DFT results

GW (G0W0@HSE06) run on Cd3ZnSe4 [P3m1, no. 156], at the lattice parameters of Cd3ZnS4 finished: theoretical electronic band gap = 2.23 eV
r2SCAN run on Al2B2P3Sb [R3m, no. 160] finished: theoretical electronic band gap = 0.83 eV
PBEsol run on MgHg4Se3Te2 [R3m, no. 160] finished: theoretical electronic band gap = 0.00 eV
PBEsol run on Sr2PtGe [Amm2, no. 38] finished: theoretical electronic band gap = 0.00 eV
optB88-vdW run on SrCaS4 [P2/c, no. 13] finished: theoretical electronic band gap = 1.56 eV
HSE06 run on Cs2Na2Cd2Te3Se [C2, no. 5] finished: theoretical electronic band gap = 2.04 eV
HSE06 run on HfSiC2 [P6_3mc, no. 186], under 5 GPa pressure finished: theoretical electronic band gap = 1.74 eV
HSE06 run on MgZn5Se6 [Pmm2, no. 25] finished: theoretical electronic band gap = 2.58 eV
r2SCAN run on bcc Au finished: theoretical electronic band gap = 0.00 eV [lab value: Au (Fm-3m): band gap = 0 eV (a metal, no gap)]
PBEsol run on BeHg2Zn2Se5 [I-4m2], +1.2% uniaxial strain along [100] finished: theoretical electronic band gap = 0.36 eV
HSE06 run on AsNO [I212121], on the lattice of PNO finished: theoretical electronic band gap = 4.26 eV
r2SCAN run on Sc2InAlN4 [Pm, no. 6], -1% [010] uniaxial strain finished: theoretical electronic band gap = 2.34 eV